## NbSSe, two-dimensional (2D) nanosheet, in-plane strain: -0.5%, biaxial
DFT-PBE results
remark: doubtful
WF: 5.61 eV

## In₃GaTe₂Se₂ in F222, +2% strain applied along the [001] axis
PET-MAD-S 1.6 (machine-learned potential) results
mean atomic volume: 30.3 A^3/atom

## In₃AlN₄ in C2/m
WC results
calculated E_g^dir: 0.693 eV

## CdZn₅O₆ in Cm, +0.8% strain applied along the [001] axis
DFT-PBEsol results
lattice parameter a: 12.05 Å
lattice parameter b: 3.274 Å
lattice parameter c: 7.891 Å
ρ_calc: 5.912 g/cm³
mean nearest-neighbor separation: 1.988 Å
shortest O–neighbor distance in the first coordination shell: 1.948 Å

## tetrairon mononitride in Pm3̄m, +1% [001] uniaxial strain, lateral dimensions fixed
DFT-PBEsol results
remark: doubtful
mean nearest-neighbor separation: 2.007 Å
shortest Fe–neighbor distance in the first coordination shell: 1.850 Å
maximum first-shell Fe–neighbour separation r_max: 2.629 Å

## GeSiO₄ in I4̄, (001)-plane biaxial strain: -3%, cell clamped out of plane
rSCAN results
calculated E_g^dir: 5.491 eV

## ZnHgS2 in P-4m2, on the lattice of CdHgS2
HSE06@PBE results
calculated electronic band gap: 1.23 eV

## KScHg2F8 in Cm
DFT-PBE results
orientationally averaged effective hole mass (harmonic average): 3.100 m_0

## Mg₂SnGeO₆ in R3
DFT-PBE results
lattice parameter a: 5.181 Å
lattice parameter c: 14.04 Å
ρ_calc: 5.130 g/cm³
mean nearest-neighbor separation: 1.977 Å
shortest O–neighbor distance in the first coordination shell: 1.898 Å
maximum first-shell O–neighbour separation r_max: 2.250 Å

## HfPtSi₂ in Pmn2₁, ε_biax = -3.6% in the (001) plane
r2SCAN+rVV10 results
N(E) within ~0.2 eV of E_F: 0.309 states/eV per atom

## MgZnO₂ in R3m, P = 12 GPa
DFT-PBE results
remark: without LO-TO splitting
ω_max(Γ): 592 cm^-1

## zinc gallium sulfide in Aem2
DFT-PBE results
ρ_calc: 3.619 g/cm³
mean nearest-neighbor separation: 2.310 Å
lattice parameter a: 7.609 Å
lattice parameter b: 7.595 Å
lattice parameter c: 10.58 Å
lab value: ZnGa2S4 (thiogallate, I-4): density 3.8 g/cm³

## HfCrNO in R3m
DFT-PBEsol results
N(E) within ~0.2 eV of E_F: 0.417 states/eV per atom
average v_F: 2.547 10⁵ m/s
spin polarization ratio near the Fermi energy: -95.72 %
largest local magnetic moment (spin contribution): 1.133 Bohr magnetons

## CaSnPb₂ in P4/mmm
DFT-PBEsol results
N(E) within ~0.2 eV of E_F: 0.348 states/eV per atom

## CsNaPb2Br6 in P4/mmm, at 2 GPa
HSEsol results
calculated electronic band gap: 1.94 eV

## LaYAl₂O₆ in Imm2
DFT-PBE results
modulus of rigidity (Hill average): 101.0 GPa
aggregate Young's modulus Y (VRH): 255.9 GPa
VRH Poisson's ratio: 0.266
longitudinal sound velocity v_l (polycrystalline): 7.395 km s⁻¹
transverse wave speed c_T in a polycrystalline solid: 4.174 km s⁻¹

## AuZr₂ in I4/mmm, in the unit cell of CuZr₂
DFT-PBE results
calculated electronic band gap: 0.00 eV

## NaGaSSe in R3m
r2SCAN+D3(BJ) results
ρ_calc: 4.283 g/cm³
mean nearest-neighbor separation: 2.619 Å
lattice parameter a: 3.661 Å
lattice parameter c: 40.84 Å
mean distance d_avg of the 4 nearest atoms from the Na site: 2.894 Å

## Ru₄NiSi₁₀ in I4/m
MACE-MPA-0 (machine-learned potential) results
elastic stiffness coefficient c44: 63.92 GPa

## Mn₂ZrTiO₆ in R3, (0001)-plane biaxial strain: +1.5%, cell clamped out of plane
DFT (LDA) results
calculated electronic band gap: 1.08 eV

## AlNbO4 in P2/c
DFT-PBEsol results
softest optical mode frequency at q = 0 (negative if unstable): 153.8 cm^-1
average electronic part of the relative permittivity: 5.046
long-wavelength index of refraction (isotropic average): 2.246

## ErSbO4 in I-4m2
DFT-PBEsol results
N(E) within ~0.2 eV of E_F: 0.966 states/eV per atom
spin polarization ratio near the Fermi energy: -100 %
largest local magnetic moment (spin contribution): 2.868 Bohr magnetons

## zirconium(III) chloride in P6₃/mcm
DFT (LDA) results
mean atomic volume: 23.8 A^3/atom
lab value: ZrCl3 (C2/m): volume 40.84 Å³/atom (diffraction)

## AsTe in Fm3̄m, (001)-plane biaxial strain: +1%, cell clamped out of plane
DFT-PBEsol results
N(E) within ~0.2 eV of E_F: 0.536 states/eV per atom
average v_F: 14.87 10⁵ m/s
strain-induced change in total energy: 2.643 meV/atom
half-trace of the in-plane stress tensor (compression negative): 1.733 GPa

## anti-Ruddlesden-Popper Sr4P2O in I4/mmm
HSE06@PBE results
calculated E_g^dir: 2.120 eV

## thortveitite-type manganese(II) pyrovanadate, -2.4% strain applied along the [010] axis
DFT-PBE results
largest local magnetic moment (spin contribution): 4.120 Bohr magnetons
strain-induced change in total energy: 1.969 meV/atom
uniaxial stress (+ tensile, − compressive): -2.003 GPa
lab value: unstrained Mn2V2O7 (alpha, triclinic, P-1): ordered moment 5.19 μB (single crystal, for Mn, 4 K, single-crystal neutron diffraction refinement)

## AlB₃N₃P in Cm, ε_biax = +1% in the (001) plane
GFN1-xTB (tight binding) results
calculated E_g^dir: 0.825 eV

## BaSrCd₁₀ in P6/mmm
PET-OMAD-S (machine-learned potential) results
remark: without LO-TO splitting
ω_max(Γ): 176 cm^-1

## BaNiSTe in Pmm2, P = 1 GPa
DFT-PBEsol results
maximum first-shell Te–neighbour separation r_max: 2.522 Å
relative volume change: -1.838 %

## La₂CoSiO₆ in P4/mmm
DFT-PBEsol results
lattice parameter a: 3.741 Å
lattice parameter c: 7.663 Å
ρ_calc: 7.135 g/cm³
mean nearest-neighbor separation: 1.968 Å

## ScIrSi₃ in I4mm, in the unit cell of LaIrSi₃
DFT-PBEsol results
N(E) within ~0.2 eV of E_F: 0.323 states/eV per atom

## Mo₄Se₃Te₅ in P3m1, shear strain of +3.38% between the [11̄00] and [0001] directions
DFT (LDA) results
remark: doubtful: the gap is so narrow that the bands may be crossed or inverted
calculated electronic band gap: 0.03 eV